First-principles data

CoPtZn$_2$ (Fm$\bar{3}$m) by r²SCAN → DOS within ~0.2 eV of E$_F$ 0.435 states/eV per atom, ⟨v$_F$⟩ 4.994 10⁵ m/s
Ca$_2$ScPd$_3$ (P4/mmm) by PET-OMAD-S (machine-learned potential) → volume per atom 19.7 Å3/atom
LiVF$_6$ (C2/m) by HISS → calculated widest gap in the density of states around E$_F$ 5.922 eV, calculated energy gap between occupied and unoccupied states 5.922 eV
Mo$_2$S$_3$Se (R3m), neutral V$_{\mathrm{Mo}}$ (site 2 of 4), 36-site supercell, all Δμ = 0 relative to the elemental phases by rVV10 → formation enthalpy 4.97 eV
InBiSe2 (R3m) by r²SCAN → formation enthalpy -0.41 eV/atom
MgInAl (I4mm), neutral Mg$_{\mathrm{Al}}$, cell size N$_{atoms}$ = 27 by r2SCAN+D3(BJ) → DOS within ~0.4 eV of E$_F$ 0.413 states/eV per atom
Ir$_3$Si (I4/mcm), Ru$_{\mathrm{Si}}$, substitution level 1/8 by r²SCAN → lattice parameter along the a axis 5.261 angstrom, unit cell dimension c 7.993 angstrom, mean dopant-site bond length (CN = 8) 2.561 angstrom, change in average atomic volume 0.811 %
NbAs2 (C2/m), Cr substituting for Nb, 6.25% Cr by TM → calculated energy gap between occupied and unoccupied states 0.000 eV
Ca$_5$Zn$_2$Sb (Fmmm), neutral V$_{\mathrm{Sb}}$, 32-site supercell, all Δμ = 0 relative to the elemental phases by GGA-PBEsol → formation enthalpy 2.92 eV
beta-copper iodide (P$\bar{3}$m1), isolated sheet, layer number N = 1 by SCAN → orientationally averaged effective hole mass (harmonic average) 0.582 m0
Rb$_2$SiH$_5$F (I4mm), (1 0 0) facet, 8.6-Å-thick slab by HSEsol → IP 4.92 eV
Hf$_2$S$_2$SeTe (P1), N$_{\mathrm{S}}$ (site 2 of 4), substitution level 1/8 by rVV10 (remark: doubtful: it relaxed to a cell whose proportions differ from the given one's by over 8%) → substitution energy E$_{sub}$ 1.15 eV
cubic antiperovskite Ca$_3$GeO by M06-2X → calculated widest gap in the density of states around E$_F$ 2.502 eV, calculated energy gap between occupied and unoccupied states 2.502 eV; vs lab value: Ca3GeO (Imma): optical gap = 0.8 eV (from a Tauc plot for a direct gap, at room temperature, by diffuse reflectance, on a pressed powder)
TiHf$_8$ (P6/mmm) by PET-OMAD-S (machine-learned potential) → shear modulus (VRH average) 42.16 GPa, VRH Young's modulus 111.3 GPa, C$_{11}$ 180.6 GPa, C$_{12}$ 94.11 GPa, C$_{13}$ 43.09 GPa, C$_{33}$ 206.8 GPa
YAuSi (P6$_3$mc), (11$\bar{2}$0) facet, 6.4-Å-thick slab by r²SCAN → workfunction 4.26 eV
double perovskite strontium aluminum tantalate (Fm$\bar{3}$m), In$_{\mathrm{Sr}}$, substitution level 1/8 by optB88-vdW → net μ$_{spin}$ per cell 0.999 μ_B, maximum local spin moment 0.466 μ_B
Pt$_2$In$_3$, slab cut parallel to the (0001) plane, ~11 Å thick, outermost In replaced by Sn by optB88-vdW → DOS within ~0.2 eV of E$_F$ 0.501 states/eV per atom
ilmenite-type cadmium metastannate, Re$_{\mathrm{Cd}}$, substitution level 1/8 by r²SCAN → lattice parameter along the a axis 5.514 angstrom, unit cell dimension c 14.84 angstrom, mean dopant-site bond length (CN = 6) 2.088 angstrom, change in average atomic volume 0.187 %
Ba$_2$SnSiGe$_2$ (Pc) by PET-OMat-S (machine-learned potential) → bulk modulus B$_0$ 39 GPa
Pt$_2$PdNi$_3$ (C2), Ga$_{\mathrm{Ni}}$ (site 3 of 3), substitution level 1/18 by vdW-DF-cx → DOS within ~0.4 eV of E$_F$ 1.482 states/eV per atom, spin polarisation of the electronic states near the Fermi level -41.20 %, net μ$_{spin}$ per cell 14.93 μ_B, maximum local spin moment 0.741 μ_B
wurtzite ZnO (P63mc), Be substituting for Zn, 1 in 18 by optPBE-vdW → substitution energy E$_{sub}$ -2.20 eV
tetragonal BaO2 (I4/mmm) by r²SCAN → volume per atom 16.6 Å3/atom; vs lab value: volume = 16.52 Å³/atom (diffraction)
Ga$_5$As$_3$Sb$_2$ (I$\bar{4}$m2), (1 0 0) facet, 6.2-Å-thick slab by MS-PBEl → IP 4.66 eV
Cd$_3$S$_2$Te (Imm2), (1 0 0) facet, 4.3-Å-thick slab by HSE06 → surface energy per unit area 0.24 J m-2